Simulation summary

crystal  space group  case  method  remark  result  lab value
Ti5Ir  Cmmm  -  DFT-HSE06  without LO-TO splitting  highest zone-center phonon frequency 274 cm-1  -
AgCd2GaSe2S2  Fmm2  -  HISS  -  computed band gap 2.22 eV  -
alpha-O  -  at 1.5 GPa  BLYP+D3  -  largest spin moment on one atom 1.000 μB  -
K2LiAlH6  Fm-3m  at 4.5 GPa  DFT (LDA)  without LO-TO splitting  highest zone-center phonon frequency 1603 cm-1  -
ScSI  R-3m  -  TM  -  mean electron effective mass 2.28 m_e  -
CaY$_2$Cu  P4/mmm  -  SCAN  -  volume 28.9 Å³/atom  -
MgCdGe2BiAs3  P1  -  DFT-HSE06  -  mean electron effective mass 0.04 m_e  -
Ti$_3$Ta$_3$Al$_2$C$_4$  P3m1  -  TPSS  -  computed band gap 0.00 eV  -
Mo5RuAgAl  Pmm2, No. 25  -  DFT-PBEsol  -  bulk modulus 245 GPa  -
ordered Zr$_{0.5}$Ti$_{0.5}$Se$_2$  P2/m  -  HSE06+D3(BJ)  -  lowest optical phonon at the zone centre (negative if imaginary) 38.59 cm⁻¹  -
MgRhPdGa  F-43m  -  HSE12s  -  bulk modulus 155 GPa  -
SrAgPO$_4$  Cmcm  -  r²SCAN+D4  -  mean electron effective mass 0.43 m_e  -
RuPd$_5$  P-62m  +3% uniaxial strain along [11-20], other dimensions held  DFT-r2SCAN  -  mean distance to the nearest neighbour 2.718 Å; shortest distance from Pd to its first shell of neighbours 2.683 Å; longest distance from Pd to its first shell of neighbours 2.845 Å  -
In$_4$NAs$_2$Bi  I-4  -  r²SCAN+SOC  -  volume 26.6 Å³/atom  -
Li$_2$HfN$_2$  P-3m1  -  GLLB-SC  -  computed band gap 3.61 eV  -
ordered Si$_{0.5}$Ge$_{0.125}$Sn$_{0.375}$  P-43m  -  PBEsol+SOC  -  density of states within about 0.2 eV of the Fermi level 0.025 states/eV per atom  -
Be$_2$Mg$_2$OTe$_3$  P-4m2  -  DFT-r2SCAN  -  lowest optical phonon at the zone centre (negative if imaginary) -542.1 cm⁻¹  -
BaCaAuP  F-43m  -  SevenNet-l3i5 (machine-learned potential)  without LO-TO splitting  highest zone-center phonon frequency 139 cm-1  -
Cu$_5$Au  C2/m  -  DFT-PBEsol  -  lowest optical phonon at the zone centre (negative if imaginary) 93.04 cm⁻¹  -
HgPb3Se4  P-43m  -  DFT-PBEsol  -  highest zone-centre vibration of the computed cell 150.8 cm⁻¹  -
MgSc$_2$Se$_4$  I-42m  on the lattice of MgAl2Se4  DD-r²SCANH  -  computed smallest direct gap 3.427 eV  MgSc2Se4 (Fd-3m): optical gap = 2.3 eV (a weak edge, below a stronger one near 2.8 eV, at 295 K, from a Tauc plot of absorption, on a powder)
ZnZr$_2$Ti  P4/mmm  -  DFT-PBEsol  doubtful: it relaxed to a cell whose proportions differ from the given one's by over 8%  volume 18.8 Å³/atom  -
L12 Pt3In  Pm-3m  +2.4% uniaxial strain along [001]  DFT-HSE06  without LO-TO splitting  highest zone-center phonon frequency 184 cm-1  -
MgCdZnS3  P1  -  DFT-r2SCAN  -  lowest optical phonon at the zone centre (negative if imaginary) 54.77 cm⁻¹; mean electronic relative permittivity 4.815; long-wavelength refractive index (mean over directions) 2.194  -
InTe  Fm-3m  -  N12  -  computed band gap 0.00 eV  InTe (tetragonal TlSe-type, I4/mcm): band gap = 0.4 eV (77 K, scanning tunnelling spectroscopy)
HfAu$_3$  I4/mmm  -  r²SCAN+SOC  -  volume 17.9 Å³/atom  -
LaAgAs  P6$_3$/mmc  -  PET-MAD-S 1.6 (machine-learned potential)  -  volume 24.0 Å³/atom  -
Ga2Al3BN2As4  Cm  -  DFT-HSE06  doubtful: the cell and its end members may not have kept one structure  energy of mixing from GaB2NAs2 and GaAl2NAs2 in the P3m1 structure 71.06 meV/atom  -
scheelite LuVO$_4$  -  +0.5% biaxial strain in the (110) plane  DFT-PBEsol  -  volume 11.2 Å³/atom  unstrained LuVO4 (I41/amd): volume = 12.80 Å³/atom (298 K, diffraction)
ScGaAlN$_3$  P3m1  -1.5% biaxial strain in the (0001) plane  DFT-HSE06  -  computed band gap 2.49 eV  -
Be2CdZn2S5  R3m  at 4 GPa  DFT-r2SCAN  -  change in volume -4.594 %  -
Hf$_2$RuZn  P4/mmm  -  DFT-r2SCAN  -  volume 17.3 Å³/atom  -